As1 Na1 P2 Zn4 [R-3m] was studied in r2SCANh, where its atomic volume equals 19.1 A^3/atom.

Li₃OsO₄ (lithium osmium oxide) [Fdd2] was studied in r²SCAN, where its atomic volume equals 8.6 A^3/atom.

Within r²SCAN, YPt2In [P63/mmc] is found to have an atomic volume of 20.2 A^3/atom.

K₅Ag₃F₁₂ (potassium silver fluoride) [P-1] was studied in r²SCAN, where its atomic volume equals 16.6 A^3/atom.

Within GGA-PBE, Li₂MoO₄ (lithium molybdenum oxide) [Fddd] is found to have an atomic volume of 15.9 A^3/atom. In the lab, Li2MoO4 (R-3) shows a volume of 13.49 Å³/atom (150 K, diffraction).

Cl2 O5 Sc2 Sr3 [I4/mmm] was studied in HSE, where its atomic volume equals 16.7 A^3/atom.

Eu3Pd2 [R-3] was studied in r²SCAN, where its atomic volume equals 27.6 A^3/atom. In the lab, Eu3Pd2 (R-3) shows a volume of 28.34 Å³/atom (diffraction).

Within r²SCAN, intermetallic Au₄Al [P4/m] is found to have an atomic volume of 18.1 A^3/atom. In the lab, Au4Al (P213) shows a volume of 16.59 Å³/atom (diffraction).